Calculated properties

r²SCAN+rVV10 run on Ba3Ta2Se9 (P21/c, no. 14) finished: average volume per atom = 28.5 Å3/atom; vs experiment: volume = 28.37 Å³/atom (273 K, diffraction)
vdW-DF-cx run on delta-Er2S3 (P21/m) finished: average volume per atom = 22.5 Å3/atom; vs experiment: volume = 22.95 Å³/atom (diffraction)